Simulation summary

Al2Ru in Fm-3m by DFT-PBEsol => density ρ 5.221 g cm⁻³, nearest-neighbor distance averaged over all atoms 2.521 Å, lattice parameter along the a axis 5.821 Å, average Ru-site bond length (8 nearest neighbors) 2.521 Å [experiment: Al2Ru (Fddd): density = 6.206 g/cm³ (X-ray)]
C3 Hf3 Pt1 Sn1 in P3m1, at 6 GPa by DFT-PBEsol => density ρ 11.04 g cm⁻³, nearest-neighbor distance averaged over all atoms 2.199 Å, average Pt-site bond length (7 nearest neighbors) 3.050 Å
intermetallic Pd3Cd3Bi2 in Pm by DFT-PBEsol => density ρ 11.03 g cm⁻³, nearest-neighbor distance averaged over all atoms 2.800 Å, lattice parameter along the a axis 5.510 Å, b-axis lattice constant 4.505 Å, lattice parameter c 6.807 Å, angle between the a and c axes of the conventional cell 106.7 °
fluorite-type cobalt disilicide in Fm-3m, -0.75% biaxial strain in the (110) plane by DFT-PBEsol => density ρ 5.144 g cm⁻³, nearest-neighbor distance averaged over all atoms 2.289 Å, shortest center-to-vertex distance in the Co coordination polyhedron 2.289 Å, longest Co–X distance (X = first-shell neighbor) 2.299 Å, (110) out-of-plane strain 0.620 % [experiment: unstrained CoSi2 (cubic, Fm-3m): density = 4.95 g/cm³]
intermetallic TiV4Mo in F-43m, +0.8% uniaxial strain along [001] by DFT-PBEsol => density ρ 6.839 g cm⁻³, nearest-neighbor distance averaged over all atoms 2.595 Å, shortest center-to-vertex distance in the V coordination polyhedron 2.452 Å, longest V–X distance (X = first-shell neighbor) 2.471 Å, average transverse strain -0.322 %
intermetallic CoNi3Cu2Sn6 in P-3m1 by DFT-PBEsol => density ρ 8.671 g cm⁻³, nearest-neighbor distance averaged over all atoms 2.540 Å, lattice parameter along the a axis 3.978 Å, lattice parameter c 15.01 Å, average Ni-site bond length (8 nearest neighbors) 2.573 Å
LiAu2H6 in P321 by DFT-PBEsol => density ρ 8.233 g cm⁻³, nearest-neighbor distance averaged over all atoms 1.823 Å, lattice parameter along the a axis 4.655 Å, lattice parameter c 4.374 Å, average Au-site bond length (6 nearest neighbors) 1.806 Å
defect stannite zinc indium selenide by DFT-PBE => density ρ 5.119 g cm⁻³, nearest-neighbor distance averaged over all atoms 2.536 Å, lattice parameter along the a axis 5.859 Å, lattice parameter c 11.54 Å, average Zn-site bond length (4 nearest neighbors) 2.498 Å [experiment: a = 5.71, c = 11.449 Å (defect zincblende, MgIn2Te4 type); ZnIn2Se4 (I-4): density = 5.36 g/cm³ (direct experimental density, not x-ray)]
GeZn3O4 in P3m1 by DFT-PBE => density ρ 5.151 g cm⁻³, nearest-neighbor distance averaged over all atoms 2.019 Å, lattice parameter along the a axis 3.311 Å, lattice parameter c 11.30 Å, average Ge-site bond length (4 nearest neighbors) 2.235 Å
Al1 As6 B5 in P-6m2 by PBE+D3(BJ) => density ρ 3.768 g cm⁻³, nearest-neighbor distance averaged over all atoms 2.035 Å, lattice parameter along the a axis 3.525 Å, lattice parameter c 21.73 Å, average As-site bond length (3 nearest neighbors) 2.035 Å
ZrTiNbN3 (zirconium titanium niobium nitride) in P3m1 by DFT-PBEsol => density ρ 7.208 g cm⁻³, nearest-neighbor distance averaged over all atoms 2.170 Å, lattice parameter along the a axis 3.097 Å, lattice parameter c 7.599 Å, average Nb-site bond length (6 nearest neighbors) 2.198 Å
C1 Ca2 Hg2 Te1 in P-6 by DFT-PBE => density ρ 6.992 g cm⁻³, nearest-neighbor distance averaged over all atoms 2.822 Å, lattice parameter along the a axis 7.760 Å, lattice parameter c 8.484 Å, average Te-site bond length (9 nearest neighbors) 3.243 Å
Li2ZrWO6 in R3 by DFT-PBE => density ρ 5.816 g cm⁻³, nearest-neighbor distance averaged over all atoms 1.962 Å, lattice parameter along the a axis 5.214 Å, lattice parameter c 14.01 Å, average Zr-site bond length (3 nearest neighbors) 2.013 Å
TiPt2Pd in P4mm by DFT-PBE => density ρ 14.54 g cm⁻³, nearest-neighbor distance averaged over all atoms 2.742 Å, lattice parameter along the a axis 2.812 Å, lattice parameter c 7.862 Å, average Pt-site bond length (12 nearest neighbors) 2.826 Å
Ce1 Cu1 Ge1 H1 in P-3m1 by DFT-PBE => density ρ 7.341 g cm⁻³, nearest-neighbor distance averaged over all atoms 2.134 Å, lattice parameter along the a axis 4.167 Å, lattice parameter c 8.344 Å, average Ge-site bond length (4 nearest neighbors) 2.480 Å
ZrMoTe4 (zirconium molybdenum telluride) in P-6m2 by r2SCAN+rVV10 => density ρ 6.834 g cm⁻³, nearest-neighbor distance averaged over all atoms 2.819 Å, lattice parameter along the a axis 3.732 Å, lattice parameter c 14.05 Å, average Te-site bond length (3 nearest neighbors) 2.819 Å
PbRu2SnO6 (lead ruthenium tin oxide) in P4/mmm by DFT (LDA) => density ρ 8.853 g cm⁻³, nearest-neighbor distance averaged over all atoms 2.096 Å, lattice parameter along the a axis 3.892 Å, lattice parameter c 7.728 Å, average Ru-site bond length (6 nearest neighbors) 1.942 Å
ordered CdS0.875Se0.125 in P2/m by DFT-r2SCAN => density ρ 6.037 g cm⁻³, nearest-neighbor distance averaged over all atoms 2.726 Å, lattice parameter along the a axis 6.723 Å, b-axis lattice constant 3.882 Å, lattice parameter c 12.87 Å, angle between the a and c axes of the conventional cell 100.0 °
ordered Ta0.5Nb0.5P in Cm by DFT-PBE => density ρ 8.714 g cm⁻³, nearest-neighbor distance averaged over all atoms 2.498 Å, lattice parameter along the a axis 17.59 Å, b-axis lattice constant 3.430 Å, lattice parameter c 6.561 Å, angle between the a and c axes of the conventional cell 104.1 °
SrCaZr2O6 (strontium calcium zirconium oxide) in P4/mmm by DFT-PBE => density ρ 4.731 g cm⁻³, nearest-neighbor distance averaged over all atoms 2.239 Å, lattice parameter along the a axis 4.146 Å, lattice parameter c 8.292 Å, average Zr-site bond length (6 nearest neighbors) 2.073 Å
GaSiGe2 in P1, P1 order with 50% unlike pairs by DFT (LDA) => density ρ 5.891 g cm⁻³, nearest-neighbor distance averaged over all atoms 2.533 Å, lattice parameter along the a axis 5.514 Å, b-axis lattice constant 7.047 Å, lattice parameter c 7.054 Å
As1 Bi1 Ga1 In1 in R3m by DFT-PBEsol => density ρ 6.515 g cm⁻³, nearest-neighbor distance averaged over all atoms 2.572 Å, lattice parameter along the a axis 4.390 Å, lattice parameter c 21.46 Å, average Bi-site bond length (4 nearest neighbors) 2.757 Å
B1 In1 N3 Sc1 in C2/m by DFT (LDA) => density ρ 5.033 g cm⁻³, nearest-neighbor distance averaged over all atoms 1.810 Å, lattice parameter along the a axis 13.10 Å, b-axis lattice constant 3.121 Å, lattice parameter c 7.831 Å, angle between the a and c axes of the conventional cell 118.8 °
half-Heusler yttrium palladium bismuthide by DFT-PBEsol => density ρ 9.230 g cm⁻³, nearest-neighbor distance averaged over all atoms 2.869 Å, lattice parameter along the a axis 6.626 Å, average Pd-site bond length (8 nearest neighbors) 2.869 Å [experiment: a = 6.64 Å]
WTaS4 (tungsten tantalum sulfide) in P-6m2 by rev-vdW-DF2 => density ρ 7.319 g cm⁻³, nearest-neighbor distance averaged over all atoms 2.445 Å, lattice parameter along the a axis 3.245 Å, lattice parameter c 12.27 Å, average Ta-site bond length (6 nearest neighbors) 2.459 Å
scandium monophosphide in Fm-3m by DFT (LDA) => density ρ 3.570 g cm⁻³, nearest-neighbor distance averaged over all atoms 2.604 Å, lattice parameter along the a axis 5.208 Å, average P-site bond length (6 nearest neighbors) 2.604 Å [experiment: density = 3.365 g/cm³ (NaCl type, powder, x-ray density), a = 5.312 Å (X-ray diffraction)]
La1 O8 Sb3 in Cm by DFT-PBEsol => density ρ 6.601 g cm⁻³, nearest-neighbor distance averaged over all atoms 2.026 Å, lattice parameter along the a axis 14.66 Å, b-axis lattice constant 3.963 Å, lattice parameter c 5.476 Å, angle between the a and c axes of the conventional cell 91.46 °
N5 Sb3 in Imm2 by DFT (LDA) => density ρ 7.220 g cm⁻³, nearest-neighbor distance averaged over all atoms 2.037 Å, lattice parameter along the a axis 3.202 Å, b-axis lattice constant 12.62 Å, lattice parameter c 4.954 Å, avg. 1NN shell distance (Sb site) 2.056 Å
intermetallic CoAu3AgCd3 in P4mm by DFT-PBE => density ρ 12.52 g cm⁻³, nearest-neighbor distance averaged over all atoms 2.877 Å, lattice parameter along the a axis 4.265 Å, lattice parameter c 7.984 Å, avg. 1NN shell distance (Au site) 2.927 Å
Li2CoNiO4 (lithium cobalt nickel oxide) in I-4m2 by DFT-PBEsol => density ρ 5.092 g cm⁻³, nearest-neighbor distance averaged over all atoms 1.904 Å, lattice parameter along the a axis 3.904 Å, lattice parameter c 8.367 Å, shortest Ni nearest-neighbor distance 1.882 Å
NaMgP (sodium magnesium phosphide) in P6_3mc by DFT (LDA) => density ρ 1.846 g cm⁻³, nearest-neighbor distance averaged over all atoms 2.608 Å, lattice parameter along the a axis 4.239 Å, lattice parameter c 9.047 Å, average Mg-site bond length (3 nearest neighbors) 2.477 Å
Sr2ZrHfO6 (strontium zirconium hafnium oxide) in C2/m by DFT-PBE => density ρ 6.378 g cm⁻³, nearest-neighbor distance averaged over all atoms 2.185 Å, lattice parameter along the a axis 10.09 Å, b-axis lattice constant 5.852 Å, lattice parameter c 5.859 Å, angle between the a and c axes of the conventional cell 125.5 °